DFT (LDA) predicts that NaCuC$_2$ (#123) has a mean atomic volume of 15.9 Å³ per atom. BEEF-vdW predicts that W2N (P63/mmc) (+4.5% biaxial strain in the (10-10) plane) has a mean atomic volume of 12.9 Å³ per atom. DFT (r2SCAN) predicts that Ti$_2$Cr (#63) (at 8 gigapascals) has a mean atomic volume of 14.3 Å³ per atom. hybrid DFT (HSE06) gives SrScPO (#26) a mean atomic volume of 23.8 Å³ per atom. MACE-MPA-0+D3(BJ) (machine-learned potential) gives Hg$_6$MgS$_2$Se$_5$ (#160) a mean atomic volume of 28.1 Å³ per atom. MACE-MPA-0 (machine-learned potential) gives PtAgCu$_3$ (#160) a mean atomic volume of 14.1 Å³ per atom. DFT-PBEsol predicts that ZnGeO$_3$ ilmenite ((0001)-plane biaxial strain: -2.4%) has a mean atomic volume of 9.6 Å³ per atom. Experiment gives W (Im-3m) a volume of 15.85 Å³/atom (diffraction). SevenNet-0 (machine-learned potential) gives W (#191) a mean atomic volume of 16.3 Å³ per atom. DFT (r2SCAN) gives TaPt (#51) (uniaxial [001] strain of -1%) a mean atomic volume of 16.1 Å³ per atom. r2SCAN+SOC gives In$_4$Co$_4$BiSb$_3$ (#215) (uniaxial [110] strain of +1%) a mean atomic volume of 19.9 Å³ per atom. PET-OMat-S (machine-learned potential) predicts that Ni$_2$InSn (#123) has a mean atomic volume of 15.8 Å³ per atom. DFT (r2SCAN) gives NbVMo (#156) a mean atomic volume of 15.6 Å³ per atom. r2SCAN+D3(BJ)-ATM gives Ca$_2$ThTe$_2$S$_2$ (#65) a mean atomic volume of 30.8 Å³ per atom. HSEsol predicts that MnNi3Ga2 (P-3m1) (-1.5% biaxial strain in the (0001) plane) has a mean atomic volume of 11.7 Å³ per atom. DFT-PBEsol predicts that Ca2Cu2In (Immm) has a mean atomic volume of 21.6 Å³ per atom. DFT (r2SCAN) gives Ba$_2$RuAlO$_6$ (#225) (remark: not the ground state) a mean atomic volume of 12.3 Å³ per atom.